We ran r2SCAN on Mn₂FePtNiPd₇ in Cm and found that its average distance from Ni to its 12 nearest neighbors is 2.706 Å and its average distance from Pd to its 12 nearest neighbors is 2.730 Å. When BaSrIr₂O₆ in P3m1 is calculated with MACE-MPA-0 (machine-learned potential), the formation energy from the elements is -1.72 eV per atom. When Sc-site Mg (next to 2 As, 3 P and 1 Sb) in Sc₆P₃As₂Sb in P1̄ (1-in-18 replacement) is calculated with PBEsol, the DOS within ~0.4 eV of EF is 0.223 states/eV per atom. When W substituting for Si in C54 TiSi2 in Fddd (1 in 24) is calculated with PBEsol, the DOS within ~0.4 eV of EF is 0.419 states/eV per atom. We ran SevenNet-l3i5 (machine-learned potential) on SrPdNiSb₂ in P4/nmm (remark: without LO-TO splitting) and found that its highest optical phonon frequency at Γ is 159 cm^-1. When Mo₃WSi₄Ge₄ in Immm is calculated with PBEsol, the atomic volume is 14.1 Å³/atom. When a (010) slab of ScAu₅ in C2/m (8.1 Å thick film) is calculated with HSE06 (remark: doubtful: it includes the strain energy of another functional's geometry), the surface formation energy is 1.17 J/m². When gadolinium niobate in C2/c is calculated with PBEsol, the average distance from Gd to its 8 nearest neighbors is 2.377 Å. When Mg₃HgTeSe₃ in R3m is calculated with PBEsol, the vL (polycrystal) is 3.688 km/s, the transverse wave speed cT in a polycrystalline solid is 1.724 km/s and the elastic-constant Debye temperature TD is 189.4 K. We ran PBEsol on U₂N₂Te in I4/mmm and found that its atomic volume is 18.1 Å³/atom. Measurements on it find a volume of 19.73 Å³/atom (diffraction). We ran HSE06 on a (100) slab of TaW₄Mo₄ in I4/mmm (18.9 Å thick film) and found that its work function Φ is 4.13 eV. When a (001) film of CdHgTe₂ (with a thickness of about 12 Å, orientation given in the ordered crystal's own axes) is calculated with HSE06, the valence band maximum below the vacuum level is 5.11 eV. We ran r2SCAN+rVV10 on Mo-site Pb (site 4 of 4) in W₅Mo₇ in P2/m (1-in-14 replacement) and found that its DOS within ~0.4 eV of EF is 0.515 states/eV per atom. When S-site As (next to 4 Cd) in Cd₄ZnS₅ in I4̄ (1-in-15 replacement) is calculated with PBEsol (remark: doubtful: the moment doesn't fit the electron count, so bands are partly filled on this k-mesh), the total magnetic moment per cell is 0.781 μ_B and the largest atomic spin magnetic moment is 0.168 μ_B. We ran TASK on AlB2-type ScZn₂ and found that its theoretical electronic band gap is 0.00 eV. When Ti₅Rh₃ in P6₃/mcm is calculated with optB88-vdW, the DOS within ~0.4 eV of EF is 1.194 states/eV per atom. When the neutral N self-interstitial in Nb₂MoCrN₄ in C2/m (32-atom cell, chemical potentials of the pure elements) is calculated with HSE06 (remark: doubtful: it includes the strain energy of another functional's geometry), the ΔEf is 2.53 eV. We ran r2SCAN on a neutral He interstitial in K2FeO6I in Fm-3m (40-atom cell) (remark: not the ground state) and found that its total magnetic moment per cell is 20 μ_B and its largest atomic spin magnetic moment is 4.030 μ_B. When O-site S (next to 2 Fe and 2 Ti) in iron dititanate in P1̄ (1-in-20 replacement) is calculated with r2SCAN+rVV10, the substitution energy is 3.75 eV. We ran LAK on Nb₃C₂ in P4/mbm and found that its formation energy from the elements is -0.23 eV per atom. When YNbAsO in P4/nmm is calculated with PBEsol, the DOS within ~0.2 eV of EF is 0.521 states/eV per atom. When TiIr₂ in Cmmm is calculated with TM, the formation energy from the elements is -0.77 eV per atom. When a sheet of VSnS₂Se₂ in P2/m (2L) is calculated with rev-vdW-DF2 (remark: doubtful: the cells may differ in a second way, such as a distortion that only some of them made, so their differences needn't come from the stated change), the magnetic moment per atom is 0.13 μB per atom. When Al substituting for Mg in Mg3Pd2Ag3 in P-62m (1 in 9) is calculated with r2SCAN+rVV10, the DOS within ~0.4 eV of EF is 0.313 states/eV per atom.